hexagonal LaCl3 | HSE06 hybrid DFT | calculated minimum direct band gap: 5.838 eV; vs observed: band gap = 7.0 eV
rhombohedral LiSnTeSe (R3m), Br incorporated on the Se sublattice (BrSe), 25% Br | DFT (PBE) | cell length a: 4.173 Å | c-axis length: 20.80 Å | average distance from the impurity site to the 6 nearest atoms: 2.953 Å | ΔV_atom/V_atom: 3.816 %
SnGeTe4, atomically thin sheet | DFT (PBE) | mean NN distance: 2.878 Å | thickness t measured between outermost atomic centres: 3.589 Å | cell length a: 3.957 Å | b-axis lattice constant: 6.981 Å | mean separation ⟨d⟩ between tellurium and its 3 closest neighbors: 2.905 Å
wurtzite InAs(10-10) (P63mc), 11.2 Å film | DFT (PBEsol) | EA: 4.29 eV; vs observed: InAs (zincblende, F-43m): electron affinity = 4.9 eV (298 K)
Al | optB88-vdW | bulk modulus B: 69 GPa; vs observed: bulk modulus = 72.2 GPa (300 K)
t-HfO2 | PW91 | calculated energy band gap: 4.61 eV; vs observed: HfO2 (phase not stated): band gap = 5.9 eV
antifluorite K2S(111), 8.5 Å film | HSE06@PBE | calculated minimum direct band gap: 3.006 eV
orthorhombic Y3InAs2Br6 (Fmmm) | MACE-MPA-0 (machine-learned potential) | formation energy per atom: -1.35 eV per atom
hexagonal YMn6Si4Ge2 (P6/mmm) | MACE-MPA-0 (machine-learned potential) | V/N: 13.8 Å3/atom
tetragonal MgAl2S2Se2 (I41md), neutral interstitial Al (Al_i), 28-atom cell | DFT (PBEsol) | maximum change in position of a host atom: 1.731 Å
orthorhombic BaSrTi2O6 (Amm2), neutral vacancy on the O sublattice (VO) (site 2 of 4), 30-atom cell | HSE06 hybrid DFT (remark: doubtful: the moment doesn't fit the electron count, so bands are partly filled on this k-mesh) | calculated max. energy gap near E_F: 2.646 eV | calculated gap between the highest occupied and lowest unoccupied levels: 0.000 eV | net spin magnetic moment per cell: 1.5 μB | largest on-site spin moment: 0.249 μB; vs observed: Ba0.5Sr0.5TiO3 (alloy, Pm-3m): optical gap = 3.96 eV (film)
PAsO4 (Pnma) | PBEsol+D3(BJ) | conduction-band effective mass: 1.16 m₀